Ba2HfSnTe6 [P-3m1], at 3 GPa / PBE / volume: 33 Å³ per atom
HgH2 [P42/mnm] / PBE+D4 / volume: 16 Å³ per atom
VHf3CN3 [I4mm] / PBE (remark: doubtful) / volume: 11 Å³ per atom
MoReS2Te2 [P3m1] / PBE+D3(BJ) / lattice constant a: 3.276 Å / lattice constant c: 12.84 Å / density: 8.370 g/cm³ / mean distance to the nearest neighbour: 2.503 Å / shortest distance from S to its first shell of neighbours: 2.362 Å / longest distance from S to its first shell of neighbours: 2.408 Å
La2PtSi6 [Amm2], -2.4% biaxial strain in the (001) plane, other dimensions held / PBEsol / mean distance to the nearest neighbour: 2.498 Å / shortest distance from La to its first shell of neighbours: 3.011 Å / longest distance from La to its first shell of neighbours: 3.360 Å
SnVSr3O7 [I4mm] / r2SCAN / largest spin moment on one atom: 0.940 μB
PbHfSr2O6 [P4/m] / r2SCAN / mean electron mass: 0.36 electron masses
HgCuAgI4 [P222], -1% biaxial strain in the (001) plane / PBE / lattice constant a: 6.212 Å / lattice constant b: 6.355 Å / lattice constant c: 6.615 Å / density: 5.593 g/cm³ / mean distance to the nearest neighbour: 2.699 Å / shortest distance from Ag to its first shell of neighbours: 2.858 Å
Cr3Mn2O8 [P63mc] / PBE+U / volume: 11 Å³ per atom
Sc2InBN4 [Cmmm] / r2SCAN+rVV10 / volume: 11 Å³ per atom
SrBaF4 [P4/nmm] / vdW-DF-cx / computed band gap: 6.7 eV
fcc iridium / LAK / density of states within about 0.2 eV of the Fermi level: 0.896 states/eV per atom / mean Fermi velocity: 8.049 10⁵ m/s / shear modulus (Hill average): 217.2 GPa / Young's modulus (Hill average): 532.5 GPa / elastic constant C11: 560.0 GPa / elastic constant C12: 205.0 GPa [measured: shear modulus 209 GPa (polycrystal, 298 K), Young's modulus 515 GPa (fcc), C11 580 GPa (single crystal, 300 K), C12 242 GPa (single crystal, 300 K)]
ZnHg2Mg3Te6 [P3m1] / PET-OMAD-S (machine-learned potential) / volume: 33 Å³ per atom
ZrSrBaGeO6 [F-43m] / SCAN (remark: doubtful) / hole mass (harmonic mean over directions): 1.206 m_e
FeNi [Pmmn], +2% biaxial strain in the (001) plane, other dimensions held / PBEsol / density of states within about 0.2 eV of the Fermi level: 0.913 states/eV per atom / mean Fermi velocity: 2.809 10⁵ m/s / spin polarisation near the Fermi level: -61.86 % / largest spin moment on one atom: 2.568 μB / mean in-plane stress, positive in tension: 8.778 GPa [measured: unstrained FeNi (alloy, Fm-3m): ordered moment 2.6 μB (for Fe, neutron diffuse scattering)]
FeCoNi [P2/m], -1.6% uniaxial strain along [001] / PBE / net moment: 1.6 μB per atom [measured: unstrained Fe0.333Co0.333Ni0.333 (alloy, Fm-3m): saturation moment per atom 1.702 μB (5 K, SQUID magnetometry)]
Al3In [Pm-3m], +1.5% biaxial strain in the (111) plane / PBE / lattice constant a: 4.268 Å / density: 4.185 g/cm³ / mean distance to the nearest neighbour: 2.984 Å / shortest distance from In to its first shell of neighbours: 2.984 Å / longest distance from In to its first shell of neighbours: 3.052 Å / strain normal to the (111) plane: -1.921 %
GaInPAs [P3m1], -1.2% biaxial strain in the (0001) plane / r2SCAN / energy relative to the unstrained cell: 3.498 meV/atom / mean in-plane stress, positive in tension: -1.873 GPa
KYF4 (potassium yttrium tetrafluoride) [R-3m] / PBE / mean electron mass: 0.56 electron masses
Zr3HfSe8 [P-4m2] / r2SCAN / hole mass (harmonic mean over directions): 0.318 m_e
AuSn [Pnma] / PBEsol / mean distance to the nearest neighbour: 2.792 Å / lattice constant a: 8.618 Å / lattice constant b: 3.572 Å / lattice constant c: 5.549 Å / mean distance from the Sn site to its 8 nearest neighbours: 3.051 Å
Co3HoBC3 [P63/m] / PBE / energy of formation: 0.2 eV per atom
layered hexagonal aluminum nitride [P63/mmc] / PET-OMat-S (machine-learned potential) / energy relative to the zinc blende structure: 93.15 meV/atom
c-zirconia / PBEsol / computed smallest direct gap: 3.774 eV [measured: ZrO2 (monoclinic, P21/c): smallest direct gap 5.3 eV (electron energy loss spectroscopy)]